## SbTaCl₈ [P2]
r2SCAN results
orientationally averaged effective hole mass (harmonic average): 1.864 m_0

## WSnO₅ [I4mm], at 10 GPa
PBEsol results
a: 5.270 Å
lattice constant c: 8.596 Å
ρ: 5.321 g/cm3
mean nearest-neighbour distance: 1.829 Å
distance from tin to the closest atom in its first coordination shell: 1.939 Å
distance from tin to the furthest atom in its first coordination sphere: 1.950 Å

## arsenic sulfoiodide [Pnma], +2% biaxial strain in the (001) plane
r2SCAN+D3(BJ) results
mean atomic volume: 28 A^3/atom

## Ge8SSe7 [Pm]
HSE06 results
calculated direct band gap: 1.247 eV

## CsGeI₂Br [Pmmm]
HSE06@PBE results
calculated bandgap energy: 2.3 eV

## double perovskite LuBa₂SbO₆
PBEsol results
remark: doubtful
ρ: 7.679 g/cm3

## Ba2TaZrO6 [P4/mmm]
MACE-MPA-0 (machine-learned potential) results
remark: without LO-TO splitting
highest phonon wavenumber at q = 0 (without LO–TO splitting): 520 cm^-1

## Ti₂SrPbO₆ [I4̄2m]
revPBE results
remark: doubtful
orientationally averaged effective hole mass (harmonic average): 1.628 m_0

## 6H-plumbous iodide
rVV10 results
mean atomic volume: 43 A^3/atom
measured: volume = 41.84 Å³/atom (diffraction)

## Cd₈S₃Te₅ [P3m1]
PBE0@PBE results
calculated direct band gap: 1.473 eV

## Pt₂TaTe₆ [C2/m], at 1.5 GPa
rev-vdW-DF2 results
DOS within ~0.2 eV of EF: 0.512 states/eV per atom

## Ge₂SiN₄ [Cc]
PET-OMat-S (machine-learned potential) results
Debye temperature (elastic): 721.0 K

## zirconium(III) nitride [P6₃/mmc]
SCAN results
remark: doubtful
mean carrier speed at the Fermi energy: 4.701 10⁵ m/s

## Li2NiMn3O8 [R-3m], +1% biaxial strain in the (0001) plane
HSE06 results
remark: not the ground state; doubtful: it includes the strain energy of another functional's geometry
E_strain: 6.489 meV per atom

## CoRu₂Ni [P6̄m2]
PBEsol results
c-axis Drude plasma frequency: 4.497 eV
direction-averaged ρλ: 6.041 10⁻¹⁶ Ω m²
basal-plane resistivity scaling figure of merit (ρ0λ): 5.087 10⁻¹⁶ Ω m²
out-of-plane (c-axis) ρλ product: 9.671 10⁻¹⁶ Ω m²

## InAlO₃ [P6₃/mmc]
r2SCAN results
electron effective mass m*: 0.29 m_0

## Ga₂InSbAs₂ [P3m1]
LDA results
mean atomic volume: 26 A^3/atom

## magnesium tin nitride [P3m1]
PBE results
formation energy: -0.2 eV per atom

## silicon(IV) oxide [C2/c]
HSE06 results
calculated bandgap energy: 7.3 eV
measured: SiO2 (hexagonal, P3121): band gap = 8.9 eV (direct)

## Ta₃Si₅ [P4/mmm], at 10 GPa
r2SCAN+rVV10 results
DOS within ~0.2 eV of EF: 0.708 states/eV per atom

## ZnPbSe₂ [P6̄m2]
r2SCAN+rVV10 results
orientationally averaged effective hole mass (harmonic average): 1.058 m_0

## fluorite-type MgF2 [Fm-3m]
PBEsol results
total (electronic + ionic) dielectric constant: 9
measured: MgF2 (P42/mnm): static permittivity = 5.5

## Al₂YScO₆ [Fm3̄m]
MACE-MPA-0 (machine-learned potential) results
compression modulus: 202 GPa

## Sn₃TeSe₅ [P3m1]
PBE+D3(BJ) results
formation energy: -0.3 eV per atom